## triclinic LaB2O4Cl in P-1
r2SCAN+rVV10 results
B0: 83 GPa

## hexagonal Hf6RuSb2 in P-62m
r²SCAN results
B0: 133 GPa

## Ba2Bi in I4/mmm
r2SCAN+rVV10 results
B0: 25 GPa

## Mo3Al2C in P4132
r²SCAN results
B0: 232 GPa
measured: bulk modulus = 222 GPa (give or take 15, at 293 K, by x-ray diffraction under pressure, on a polycrystal)